First-principles data

A sheet of Janus SnSSe [P3m1] (4 layers) was studied in HSE06@PBE, where its theoretical smallest direct gap equals 1.486 eV. Within PBE, beta-Sn3N4(0001) (3.4 Å film) (remark: doubtful: it includes the strain energy of another functional's geometry) is found to have a surface energy of 0.82 J/m2. Within PBEsol, Si2CN4 [Aea2] is found to have a lattice constant a of 5.508 Å, a lattice constant b of 14.01 Å, a lattice constant c of 4.874 Å, a density of 2.194 g/cm³, a mean distance to the nearest neighbour of 1.498 Å and a shortest distance between two atoms of 1.209 Å. When it is measured, a = 5.44, b = 13.58, c = 4.81 Å (powder, diffraction, on the paper's own axes). Within PBE, Al8As3PSb4 [I-4m2] is found to have a hole mass (harmonic mean over directions) of 0.194 m_e and an energy of mixing from Al2AsSb and Al2PSb in the P-4m2 structure of 1.422 meV/atom. PdCoSi2(001) [P2_1] (13.8 Å film) was studied in PET-MAD-S 1.6 (machine-learned potential), where its surface energy equals 1.30 J/m2. CrAuO2(11-20) [R-3m] (7.6 Å film) was studied in vdW-DF-C09 (remark: doubtful: it includes the strain energy of another functional's geometry), where its surface energy equals 1.76 J/m2. A two-dimensional (2D) nanosheet of InSbTeSe2 was studied in PET-OMat-S (machine-learned potential), where its energy of mixing from InSbSe3 and InSbTe3 as such sheets equals 1.770 meV/atom. SiSn(11-20) [P3m1] (8.5 Å film, hydrogen-capped) was studied in PBE, where its surface energy relative to the bulk and H2 molecules equals 0.084 J/m². orthorhombic CrB was studied in PBEsol, where its lattice constant a equals 2.894 Å, its lattice constant b equals 7.774 Å and its lattice constant c equals 2.895 Å. In experiments on it, a = 2.96, b = 7.81, c = 2.94 Å (diffraction, on the paper's own axes). Within PBE, a substitutional Nb impurity at the Ta site (Nb_Ta) in WTaS4 [P-6m2] (1 in 4) is found to have a density of states within about 0.4 eV of the Fermi level of 0.334 states/eV per atom. A neutral missing Mg atom (v_Mg) (10-fold site) in Mg6As2BiSb [Fmm2] (30-atom cell, from the pure elements) was studied in PBE, where its defect formation energy equals 1.03 eV. ZnPd2La [P6_3/mmc] was studied in MACE-MPA-0 (machine-learned potential) (remark: without LO-TO splitting), where its top optical phonon equals 165 cm-1. Within PBE+D3(BJ), corundum-type In2O3(0001) (7.3 Å film) is found to have a theoretical smallest direct gap of 1.587 eV. As measured, bulk In2O3 (Ia-3) has a band gap of 2.6 eV. Within LDA, the (11-20) surface of MgSiO3 [R3c] (7.3 Å film) is found to have an ionization energy of 7.04 eV. B2 RhMn(110) (8.5 Å film) was studied in PBEsol, where its mean distance to the nearest neighbour equals 2.527 Å, its distance between the film's outermost nuclei equals 6.459 Å and its shortest distance between two atoms equals 2.474 Å. Mo3TiN2(010) [Imm2] (6.3 Å film) was studied in PBEsol, where its density of states within about 0.2 eV of the Fermi level equals 0.664 states/eV per atom.